Computed values

PBE gives a (001) film of NiAl2 (about 12 Å thick ({001} on the underlying tetragonal axes)) a work function of 4.10 eV.
PBEsol gives the AlFe(110) surface (space group Pm-3m, cubic) (film 4.0 angstroms in thickness) a work function of 4.47 eV.
PBEsol predicts that the Pt2Mo-type VNi<sub>2</sub>(110) surface (film 8.1 angstroms in thickness) has a work function of 4.99 eV.
PBEsol gives the hcp Al(10-10) surface (space group P6<sub>3</sub>/mmc, hexagonal) (film 9.8 angstroms in thickness) a work function of 4.17 eV. When Al (phase not stated) is measured, the work function is 4.28 eV (polycrystal or average over low-index faces).
r2SCAN gives the (0001) surface of BaPb3 (space group R-3m) (5.7 Å film) a work function of 2.57 eV.
vdW-DF-C09 gives the (100) surface of HfZrAs4 (space group Pmn21) (7.3 Å film) a work function of 4.43 eV.
PBEsol gives the TaRu<sub>2</sub>Al(110) surface (space group P4/mmm, tetragonal) (film 6.5 angstroms in thickness) a work function of 4.76 eV.
PBE gives the C49-TiSi<sub>2</sub>(001) surface (film 8.9 angstroms in thickness) a work function of 4.48 eV. In the lab, TiSi2 (Fddd) shows a work function of 4 eV.
LDA predicts that the ordered Hf<sub>0.5</sub>Ti<sub>0.5</sub>Ge(010) surface (space group Amm2, orthorhombic) (film 3.8 angstroms in thickness) has a work function of 4.35 eV.
r2SCAN gives the TaSiAs(100) surface (space group P4/nmm, tetragonal) (film 8.7 angstroms in thickness) a work function of 4.62 eV.
PBE predicts that a slab cut parallel to the (110) plane of InZrCN (thickness t ≈ 9 Å (ordered-cell indices), Al substitution at the outermost In sites) has a work function of 3.95 eV.
PBE gives the (001) surface of HfPdSi (space group Pnma) (7.6 Å film) a work function of 3.88 eV.
PBEsol gives a slab cut parallel to the (111) plane of ScIr<sub>3</sub> (film thickness ~9 Å) a work function of 4.64 eV.
PBE gives the CaMnBi<sub>2</sub>(100) surface (space group P4/nmm, tetragonal) (film 6.8 angstroms in thickness) (remark: not the ground state) a work function of 3.67 eV.
PBE predicts that the (11-20) surface of RhCo (space group P-6m2) (8.0 Å film) has a work function of 4.42 eV.
PBE gives the (10-10) surface of CoAl2 (space group P-3m1) (7.1 Å film) a work function of 4.13 eV.
LDA gives the ε-Fe(0001) surface (film 3.8 angstroms in thickness) (remark: doubtful) a work function of 5.39 eV. Experimentally, Fe (phase not stated) has a work function of 4.5 eV (value at 0 K).
PBE predicts that the TiVC<sub>2</sub>(110) surface (space group P4/mmm, tetragonal) (film 12.6 angstroms in thickness) has a work function of 4.10 eV.
r2SCAN+SOC predicts that the (100) surface of TiRuO4 (space group P-421m) (9.3 Å film) has a work function of 6.60 eV.
LDA gives an ultrathin sheet of graphite (C) (space group P6<sub>3</sub>/mmc, hexagonal) (number of layers: 4) a work function of 4.54 eV. As measured, C (P63/mmc) has a work function of 4.8 eV (film, 7 layers, Kelvin probe force microscopy in ultra-high vacuum).
rSCAN predicts that the NiCo<sub>2</sub>SiGe(11-20) surface (space group P3m1, trigonal) (film 7.6 angstroms in thickness) has a work function of 4.94 eV.
rev-vdW-DF2 predicts that the ScCd<sub>3</sub>(0001) surface (space group P6<sub>3</sub>/mmc, hexagonal) (film 4.8 angstroms in thickness) has a work function of 4.23 eV.
PBE+D3(BJ) predicts that a sheet of ZrSe3 (space group P21/m) (2 layers) has a work function of 5.14 eV.
PBEsol gives the In<sub>2</sub>CO(11-20) surface (space group P3m1, trigonal) (film 5.6 angstroms in thickness) (remark: doubtful) a work function of 4.73 eV.